MgCd3S3Se in P3m1 (at 2 GPa) was studied in SCAN, where its calculated energy gap equals 1.51 eV.
Experiment gives CuCrO2 (R-3m) a band gap of 3.2 eV. CuCrO2 in Cmcm was studied in PBEsol+DMFT, where its calculated energy gap equals 1.83 eV.
Hf3W3Ge2Si in P-62m (on the lattice of Ti3W3Ge2Si) was studied in DFT-HSE06, where its calculated energy gap equals 0.00 eV.
Within optB88-vdW, Ag2O3 in Fdd2 (-2% biaxial strain in the (100) plane) (remark: doubtful: it relaxed to a cell whose proportions differ from the given one's by over 8%) is found to have a calculated energy gap of 0.36 eV.
As measured, unstrained La4Ti3O12 (R-3) has a band gap of 3.9 eV (powder, diffuse reflectance). La4Ti3O12 in R-3 (+0.75% biaxial strain in the (0001) plane) was studied in DD-RSH-CAM, where its calculated energy gap equals 5.58 eV.
RbOsF6 in R-3m was studied in HSE06+SOC, where its calculated energy gap equals 3.28 eV.
Within DFT-r2SCAN, epsilon1-copper germanide (+2% biaxial strain in the (010) plane) is found to have a calculated energy gap of 0.00 eV.
Experimentally, GaTe (P63/mmc) has a smallest direct gap of 1.45 eV (film, optical transmission). Within DFT (LDA), beta-gallium(II) telluride (-2.4% uniaxial strain along [1-100]) (remark: doubtful: the gap is so narrow that the bands may be crossed or inverted) is found to have a calculated energy gap of 0.10 eV.